DFT results

[r2SCAN+rVV10] ordered ZnTe0.5Se0.5 (P-4m2): calculated band gap = 1.47 eV [lab value: ZnTe0.5Se0.5 (alloy, F-43m): band gap = 2.3 eV]
[LDA] Ac1 Ba1 O6 Sc1 Zr1 (C2/m): calculated band gap = 3.39 eV
[G0W0 with spin-orbit coupling] Cd3 Ge1 Li2 S1 Se2 Te3 (P1): calculated band gap = 1.94 eV
[HSE06] Br2 Ru1 (P-3m1): calculated band gap = 2.43 eV
[HSE06] ordered CuMg2.5Cd1.5I9 (P321): calculated band gap = 2.45 eV
[HSE06] Al7 Ga5 O17 (Cm): calculated band gap = 3.99 eV
[HSE06] O2 Se1 (P41212): calculated band gap = 3.88 eV
[r²SCAN] Ag2HgSiTe4 (Pmn21): calculated band gap = 0.33 eV
[r²SCAN] Gd1 K1 Na1 S4 Sc1 (P2/m): calculated band gap = 2.14 eV
[r²SCAN] Ca4 Pb3 Tl1 (Cmmm): calculated band gap = 0.00 eV
[HSE06] GaSe (P-6m2): calculated band gap = 1.75 eV [lab value: band gap = 1.94 eV (band-edge photoluminescence peak)]
[HSE06] TaCu3Po4 (P3m1): calculated band gap = 0.00 eV